Computed values

PET-OMat-S (machine-learned potential) run on LaLuSb2 (P4/mmm) finished: volume per atom = 31.9 Å³/atom
PBEsol run on chalcopyrite-type zinc germanium phosphide, biaxial ε∥ = -1.5%, (110) plane finished: volume per atom = 19.3 Å³/atom [observed: unstrained ZnGeP2 (I-42d): volume = 20.05 Å³/atom (diffraction)]
r2SCAN run on Pt3AuCd4 (P4/mmm) finished: volume per atom = 17.6 Å³/atom
BEEF-vdW run on Ga3AsTe3 (R3m), at 1.5 GPa (remark: doubtful: it relaxed to a cell whose proportions differ from the given one's by over 8%) finished: volume per atom = 30.1 Å³/atom
r2SCAN run on CaSe3V (Pnma, #62) finished: volume per atom = 22.0 Å³/atom
PBEsol run on HfTa3SiC2 (Cmcm) finished: volume per atom = 13.7 Å³/atom
r2SCAN run on Pb4GaNbO8 (Cmmm), at 2 GPa finished: volume per atom = 14.1 Å³/atom
PET-OMat-S (machine-learned potential) run on FeGa2 (Fddd) finished: volume per atom = 13.6 Å³/atom
r2SCAN run on CaO12Zn7 (Im-3, #204), biaxial ε∥ = +2%, (001) plane finished: volume per atom = 10.4 Å³/atom
r2SCAN run on lithium oxide (Pnma, #62), -1.5% [001] uniaxial strain finished: volume per atom = 7.5 Å³/atom [observed: unstrained Li2O (Fm-3m): volume = 8.18 Å³/atom (diffraction)]
PET-OMat-S+D3(BJ) (machine-learned potential) run on HNbSSe (R3m, #160) finished: volume per atom = 15.5 Å³/atom
MEAM (force field) run on FeCo3 (Pmmn) finished: volume per atom = 11.3 Å³/atom